First-principles data

Task: estimate the MACE-MPA-0 (machine-learned potential) result for rhombohedral perovskite BiAlO₃ (initialized in the P1 phase).
Answer: atomic volume 11.6 Å^3/atom

Q: What does SevenNet-l3i5+D3(BJ) (machine-learned potential) give for HfSi₃O₈ [C2, no. 5]?
A: The enthalpy of formation is -2.90 eV/atom.

Q: What does EAM (force field) give for PtAl₂ [I4/mmm, no. 139] (biaxially strained by -3% in the (001) plane) (remark: doubtful: it relaxed to a cell whose proportions differ from the given one's by over 8%)?
A: The lowest zone-centre optic mode frequency (negative when imaginary) is 163.4 cm-1.

Q: What does CHGNet 0.3.0+D3(BJ) (machine-learned potential) give for WS₂ [P6₃/mmc, no. 194] (+2% biaxial strain in (0001), no Poisson relaxation)?
A: The energy difference ΔE with respect to the unstrained lattice is 10.41 meV per atom and the mean in-plane stress (negative in compression) is 4.329 GPa.

Experimentally, GaN (P63mc) has a band gap of 3.4 eV (hexagonal).
Task: estimate the GW (G0W0 from PBE) result for GaN.
Answer: theoretical band-gap energy 2.54 eV

Task: estimate the r2SCAN+D3(BJ)-ATM result for antifluorite Rb₂Se [Fm3̄m, no. 225] (+2.4% biaxial strain in (110), no Poisson relaxation).
Answer: theoretical minimum vertical band gap 2.408 eV

Q: What does PET-OMat-S (machine-learned potential) give for IrPt₂NiSi₄ [Pm, no. 6]?
A: The Hill shear modulus is 81.98 GPa and the Young's modulus (Voigt–Reuss–Hill average) is 214.1 GPa.

Measurements on BaCd2P2 (P-3m1) find a = 4.402 Å (powder, Guinier X-ray diffraction).
Q: What does DFT-PBEsol give for BaCd2P2 [P-3m1]?
A: The a-axis length is 4.374 Å, the lattice constant c is 7.470 Å, the crystallographic density Dx is 5.690 g/cm3 and the mean NN distance is 2.755 Å.

Task: estimate the DFT (r2SCAN) result for Ga4P3As [I-42m].
Answer: crystallographic density Dx 4.456 g/cm3, mean NN distance 2.370 Å, a-axis length 5.502 Å, lattice constant c 11.00 Å and average nearest-neighbor distance at the 4-coordinate Ga site 2.382 Å

Task: estimate the WC result for Ag₃Bi [Pm3̄m, no. 221].
Answer: bulk modulus K 92 GPa

Task: estimate the DFT-PBEsol result for ScYAl2N4 [P2/m].
Answer: bulk modulus K 214 GPa

Q: What does DFT (r2SCAN) give for MgZnO₂ [P4mm, no. 99]?
A: The enthalpy of formation is -2.30 eV/atom.